Compound & Space group & System & measured & Theory & Remark & Volume per atom [Å³/atom] \\
\hline
Ba$_4$CuAgAu$_2$O$_8$ & I4/mmm & - & - & PET-OMat-S (machine-learned potential) & - & 18.5 \\
HgRhF$_6$ & R$\bar{3}$ & - & - & DFT (PBEsol) & - & 14.0 \\
Nb8Sn3AuC4 & Imm2 & at 1.5 GPa & - & hybrid DFT (HSE06) & - & 15.3 \\
BaRhSi & P2$_1$3 & -2% (110) biaxial strain & - & DFT (r2SCAN) & - & 24.1 \\
Ca$_8$Co & Fm$\bar{3}$m & - & - & DFT (PBEsol) & - & 36.3 \\
C20H14N2 & P-1 & at 1 GPa & C20H14N2 (P-1) at ambient pressure: volume 9.28 Å³/atom (296 K, diffraction) & HSE06+D3 & - & 8.6 \\
PbCdSn$_2$S$_4$ & I4/mmm & - & - & DFT (PBEsol) & - & 23.2 \\
PdCd & Pm$\bar{3}$m & - & PdCd (P4/mmm): volume 16.64 Å³/atom (diffraction) & MS2 & - & 16.6 \\
Mg$_2$La$_2$Sb$_2$O & I4/mmm & - & - & DFT-LDA & - & 22.3 \\
Zr$_4$N$_3$ & R3m & -1.6% (0001) biaxial strain & - & DFT (r2SCAN) & - & 13.6 \\
Ni2Ag2In5Bi & P3m1 & at 1.5 GPa & - & DFT (PBEsol) & - & 20.2 \\
Zr$_3$O & P6$_3$22 & -1.5% (11$\bar{2}$0) biaxial strain & unstrained Zr3O (R-3c): volume 17.83 Å³/atom (diffraction) & PET-MAD-S 1.6 (machine-learned potential) & - & 17.7 \\
tetragonal YNbO$_4$ & I4$_1$/a & 4 GPa & YNbO4 (C2/c) at ambient pressure: volume 12.36 Å³/atom (diffraction) & DFT (PBEsol) & - & 11.8 \\
WO$_2$ & Pbcn & - & WO2 (P21/c): volume 11.09 Å³/atom (diffraction) & DFT (PBEsol) & - & 10.9 \\
In3B5N5As3 & P3m1 & - & - & r2SCAN+rVV10 & - & 12.9 \\
Mg$_3$BN$_3$ & P4/mmm & -0.75% (100) biaxial strain & unstrained Mg3BN3 (P63/mmc): volume 12.46 Å³/atom (diffraction) & DFT-LDA & - & 10.2 \\
C$_{14}$H$_{14}$N$_4$O$_6$ & P$\bar{1}$ & 3 GPa & C14H14N4O6 (P-1) at ambient pressure: volume 9.09 Å³/atom (100 K, diffraction) & rVV10 & - & 7.9 \\
FeCuSi & Cmcm & at 16 GPa & - & DFT (r2SCAN) & - & 10.7 \\
CoPd$_2$Ge$_4$ & C2/m & - & - & MACE-MPA-0 (machine-learned potential) & - & 16.2 \\
SNF & P$\bar{4}$2$_1$c & 1 GPa & - & rev-vdW-DF2 & doubtful: two programs disagree under rev-vdW-DF2 & 13.7 \\
MgZr$_3$Pt$_2$ & P4/mmm & - & - & DFT (PBEsol) & - & 18.9 \\
Ti$_5$Ta & P$\bar{6}$2m & +1.2% axial strain in the [0001] direction & - & DFT (PBEsol) & - & 16.9 \\
VMnFeAl & F$\bar{4}$3m & - & - & MS-PBEl & doubtful & 11.8 \\
ordered Sn$_{0.5}$Ge$_{0.5}$Si$_2$C$_2$ & Cm & 12 GPa & - & DFT (PBEsol) & - & 12.2 \\
Sn$_2$ZrPbO$_6$ & P4mm & 5 GPa & - & DFT (r2SCAN) & - & 13.7 \\
TiSSe & Cc & - & - & PET-OMAD-S (machine-learned potential) & - & 25.7 \\
Nb$_2$CoCu & I4/mmm & - & - & DFT (r2SCAN) & - & 14.4 \\
Y$_3$PdIn$_5$ & P$\bar{6}$2m & +0.75% axial strain in the [1$\bar{1}$00] direction & - & DFT (r2SCAN) & - & 24.1 \\
Ru$_2$Co$_{11}$NiZn$_2$ & I4/mmm & +2% (001) biaxial strain & - & DFT (PBEsol) & - & 11.1 \\
ordered In$_{0.5}$Ga$_{0.5}$Sb & P3m1 & - & - & DFT (r2SCAN) & - & 32.0 \\
Ta$_3$VRh$_2$ & Fmm2 & - & - & DFT (PBEsol) & - & 16.1 \\
BaCO$_3$ & R32 & - & BaCO3 (Pnma): volume 15.19 Å³/atom (diffraction) & DFT (r2SCAN) & - & 17.0 \\